DFT results

With SevenNet-0 (machine-learned potential), we obtain for KScZr2O6 [Amm2] (remark: without LO-TO splitting) a highest phonon wavenumber at q = 0 (without LO–TO splitting) of 772 1/cm.
Calculations on trigonal Cd6SSe5 [P3m1, #156] (shear strain of +2.25% between the [0001] and [11-20] directions) with DFT-PBE yield a calculated electronic band gap of 0.55 eV.
With DFT (LDA), we obtain for cubic ordered Ge0.125Sn0.875 [P-43m, #215] an average DOS within approximately ±0.2 eV of the Fermi level of 0.087 states/eV per atom.
With optB88-vdW, we obtain for tetragonal PtCdSeTe [P4/mmm, #123] a ΔE_f of -0.17 eV per atom.
Calculations on cubic Mn6MgInC2 [Fm-3m, #225] (ferromagnetic order) with DFT (LDA) (remark: doubtful: it includes the strain energy of another functional's geometry) yield a ΔE_f of 0.01 eV per atom.
With MACE-MPA-0 (machine-learned potential), we obtain for trigonal La2YLuO6 [P3m1, #156] (biaxially strained by -0.75% in the (0001) plane) an E(ε) − E(0) of 1.243 meV/atom and a ⟨σ_∥⟩ (tension positive) of -1.799 GPa.
With DFT-PBEsol, we obtain for rhombohedral Sr2HgB2O6 [R-3m, #166] (biaxially strained by -1% in the (0001) plane) (remark: doubtful) a hole eff. mass (directional harmonic avg.) of 1.220 m₀.
Calculations on tetragonal YScN2 [P4/mmm, #123] with DFT-PBE yield a lattice parameter a of 3.348 angstrom, a lattice parameter c of 4.720 angstrom, a ρ_calc of 5.082 g cm⁻³ and a mean nearest-neighbor separation of 2.360 angstrom.
With optB88-vdW, we obtain for rhombohedral Co4PtNi2Al [R-3m, #166] an average DOS within approximately ±0.2 eV of the Fermi level of 1.384 states/eV per atom, a near-E_F spin polarization of -67.58 % and a max. atomic spin moment m_s of 1.330 Bohr magnetons.
Calculations on trigonal ordered Hg0.5Zn0.5Se0.5Te0.5 [P3m1, #156] with DFT-PBEsol yield a ρ_calc of 6.912 g cm⁻³, a mean nearest-neighbor separation of 2.546 angstrom, a lattice parameter a of 4.309 angstrom, a lattice parameter c of 7.060 angstrom and a mean bond length between the Hg site and its 4 nearest neighbours of 2.698 angstrom.
With PET-MAD-S 1.6 (machine-learned potential), we obtain for rhombohedral ordered In0.5Ga0.5As0.5Sb0.5 [R3m, #160] (under uniaxial strain of -0.75% in the [11-20] direction) an atomic volume of 28.5 Å3/atom.
Calculations on tetragonal Tl2CsScF6 [I4/m, #87] (at a pressure of 8 GPa) with DFT-r2SCAN yield an electron band mass of 0.48 m₀.
With revTPSS, we obtain for tetragonal Ga2Al2B3As7 [I-4m2, #119] a hole eff. mass (directional harmonic avg.) of 0.200 m₀.
Calculations on SnGeSi2O8 [Immm] (-2% uniaxial strain along [100]) with PBE0@PBE yield a calculated electronic band gap of 5.42 eV.
Calculations on BiPb2SbO6 [P4/mmm] (at 4 GPa) with MACE-MPA-0 (machine-learned potential) yield an atomic volume of 15.4 Å3/atom.
Calculations on tetragonal ordered Li0.5Na0.5O [P4/mmm, #123] with MACE-MPA-0 (machine-learned potential) (remark: doubtful: the cell is unstable against strain in DFT) yield an elastic tensor component C11 of 59.75 GPa, an elastic tensor component C12 of 69.22 GPa, an elastic tensor component C13 of 14.79 GPa, an elastic tensor component C33 of 113.6 GPa and an elastic tensor component C44 of -7.59 GPa.
Calculations on monoclinic K4Co8Sn [C2/m, #12] with DFT-PBE yield an atomic volume of 21.6 Å3/atom.
Calculations on YHg [Pm-3m] with PET-OMat-S (machine-learned potential) yield a compression modulus of 63 GPa.
With DFT-r2SCAN, we obtain for Na2BiSbO6 [R3] (-0.5% biaxial strain in the (0001) plane) an E(ε) − E(0) of 0.630 meV/atom and a ⟨σ_∥⟩ (tension positive) of -1.345 GPa.
Calculations on orthorhombic HfMoP2 [Imm2, #44] with WC yield a calculated electronic band gap of 0.00 eV.
Calculations on InGaN2 [Cm] (+1.6% uniaxial strain along [100], other dimensions held) with DFT-PBE yield a mean nearest-neighbor separation of 2.034 angstrom, a shortest In–neighbor distance in the first coordination shell of 2.142 angstrom and a largest In–ligand distance in the first coordination shell of 2.210 angstrom.
Calculations on Hf3Mo3CN5 [P3m1] with revTPSS (remark: doubtful: it includes the strain energy of another functional's geometry) yield a ΔE_f of -0.94 eV per atom.
Calculations on tetragonal LaNbO4 [P-4m2, #115] (constrained to the LuNbO4 lattice) with DFT-r2SCAN yield a min. optical phonon freq. at Γ (imag. as negative) of -218.8 1/cm.
Calculations on tetragonal Sc2AlN3 [I4/mmm, #139] (biaxially strained by +1.2% in the (110) plane) with DFT-PBE yield a lattice parameter a of 3.133 angstrom, a lattice parameter c of 13.22 angstrom, a ρ_calc of 4.066 g cm⁻³, a mean nearest-neighbor separation of 2.124 angstrom, a shortest Al–neighbor distance in the first coordination shell of 2.106 angstrom and a largest Al–ligand distance in the first coordination shell of 2.237 angstrom.
Calculations on orthorhombic ordered Mg0.4Hg0.6Se0.2Te0.8 [Imm2, #44] (constrained to the Cd2Hg3SeTe4 lattice) with DFT-r2SCAN yield a mean nearest-neighbor separation of 2.770 angstrom and a mean bond length between the Mg site and its 4 nearest neighbours of 2.807 angstrom.
Calculations on 15R-ZnS [R3m, #160] with PBE0 yield a calculated minimum direct band gap of 4.183 eV. Experiment gives ZnS (β, F-43m) a band gap of 3.6 eV (0 K).
With DFT-PBE, we obtain for La4NiCu2Bi8 [I-42m] a ΔE_f of -0.59 eV per atom.
With DFT-PBE, we obtain for tetragonal Sr2TiCrO6 [P4/mmm, #123] ((001)-plane biaxial strain: -2.25%, cell clamped out of plane) a mean nearest-neighbor separation of 2.063 angstrom, a shortest Cr–neighbor distance in the first coordination shell of 1.901 angstrom and a largest Cr–ligand distance in the first coordination shell of 1.924 angstrom.
Calculations on tetragonal ordered Zn0.5Cd0.5Se [P4mm, #99] with rev-vdW-DF2 yield an atomic volume of 25.5 Å3/atom.
Calculations on orthorhombic SiO2 [Cmcm, #63] with DFT-HSE06 yield a calculated electronic band gap of 7.23 eV. In experiments on SiO2 (amorphous, fused silica), the band gap is 9.0 eV (298 K).
Calculations on Mg4ZrSiO8 [C2/m] with DFT-PBE yield an elastic Debye temperature θ_D of 667.5 K.
Calculations on Li4NH [I41/a] (+2% biaxial strain in the (100) plane) with DFT-r2SCAN (remark: without LO-TO splitting) yield a highest phonon wavenumber at q = 0 (without LO–TO splitting) of 905 1/cm. Experiment gives unstrained Li4NH (I41/a) a highest zone-centre phonon of 775 cm⁻¹ (powder, Raman spectroscopy).